| compound | symmetry | system | theory | remark | result | lab value |
|---|---|---|---|---|---|---|
| Al₅P₃Se₃ | Pmm2 | - | r²SCAN+rVV10 | - | net magnetic moment 0.00 μB per atom | - |
| MoW₃V₆ | P2₁/m | no spin | r2SCAN meta-GGA | - | bulk modulus 239 GPa | - |
| VHfO₄ | P2/c | - | HSE06 hybrid DFT | - | calculated band gap 2.77 eV | - |
| ErCoAl | Amm2 | - | r2SCAN meta-GGA | 4f levels left out | calculated band gap 0.00 eV | - |
| pyrite-type silica | Pa-3 | - | r2SCAN meta-GGA | - | volume 7.3 Å³ per atom | SiO2 (P3221): volume 12.54 Å³/atom (diffraction) |
| τ-manganese aluminum | P4/mmm | double counting: fixed, kelvin: 600 | r²SCAN+DMFT at 600 K with a fixed double counting | - | magnetic ions' share of the states at the poorer edge of the gap by DMFT, taken as 0 if there is no gap or a wide band sets it 0.00 % | - |
| silver chromium diselenide (AgCrSe₂) | R3m | - | r²SCAN+rVV10 | - | largest atomic moment 2.91 μB; magnetisation 0.00 T; lead of parallel spins over the best other order -2 meV per magnetic atom | ordered moment 2.55 μB (for Cr, powder neutron diffraction), saturation moment per atom 0.7 μB (hexagonal delafossite-type, polar R3m, single crystal, in a saturating field, pulsed-field magnetization) |
| Fe2O2(TeO3) | P21/c | - | derived from the RPA on the spins' coupling (on r²SCAN+U's orbitals) | - | lead of the best antiparallel order over parallel spins by the RPA 128 meV per magnetic atom | - |
| Ni₂W | Immm | - | r2SCAN meta-GGA | - | bulk modulus 277 GPa | - |
| tellurium hexafluoride (TeF₆) | R-3 | - | r²SCAN+rVV10 | - | calculated band gap 5.64 eV | - |
| HfZnAl | Imma | - | r2SCAN meta-GGA | the magnetic order is undecided | net magnetic moment 0.00 μB per atom | - |
| Ni₄LuAs₂ | P4₂/mnm | - | PBEsol+DMFT at 600 K with a fixed double counting, paramagnetic | - | paramagnet's gap by DMFT 0.0 eV; mass enhancement by DMFT 1.41; electronic heat capacity coefficient γ by DMFT, per formula unit 12.8 mJ/(mol K²); largest instantaneous local moment along one axis by DMFT 1.00 μB; paramagnet's largest lasting local moment along one axis by DMFT 0.09 μB | - |
| AsP | R3m | - | diffusion Monte Carlo on cohesion (with LDA's fixed nodes, against r²SCAN+rVV10) | - | correction by diffusion Monte Carlo to the cohesive energy -0.18 eV per atom | - |
| NiMgAs₂O₆ | P1 | double counting: following, bands: r2scan, kelvin: 600 | r²SCAN+DMFT at 600 K | - | share of one kind of magnetic ion in the states at the poorer edge of the gap by DMFT 10 % | - |
| GaZrNbO6 | P42nm | - | r2SCAN meta-GGA | - | calculated band gap 2.69 eV | - |
| Li₃K₃P₂ | R-3m | - | r2SCAN meta-GGA | - | shear modulus 9 GPa; Young's modulus 24 GPa | - |
| lead titanate (PbTiO₃) | R-3 | - | HSE06+D3 | - | net magnetic moment 0.00 μB per atom | - |
| Mg4VO5 | I4/mmm | - | r²SCAN+U | - | shear modulus 129 GPa; Young's modulus 310 GPa | - |
| magnesium orthovanadate (Mg₃V₂O₈) | Cmce | - | HSE06 hybrid DFT | - | calculated least direct gap 5.00 eV | optical gap 3.85 eV (fundamental absorption boundary, optical absorption) |
| Cu₃Co₁₃ | Amm2 | - | r2SCAN meta-GGA | - | calculated band gap 0.00 eV | - |
| CdBeGe₂As₄ | I-4 | - | r²SCANh | - | calculated band gap 1.11 eV | - |
| Cu₂Y₃ (111) surface | Cmmm | - | r2SCAN meta-GGA | - | surface energy 1.14 J/m² | - |
| InTe5 | Cm | - | r²SCAN+rVV10 | - | formation energy -0.08 eV per atom | - |
| Al₂Fe₃Si₄ (023) surface | Cmcm | no spin | r2SCAN meta-GGA | - | surface energy 2.10 J/m² | - |